First-principles data

At the HSE level, KBiP2S6 (P21) shows a theoretical Eg of 3.06 eV. As measured, it has a band gap of 2.3 eV (powder, 295 K, UV-vis diffuse reflectance).

At the r²SCAN+rVV10 level, Cs3Mg2ZnBi3 (Pmmn) shows a theoretical Eg of 0.43 eV.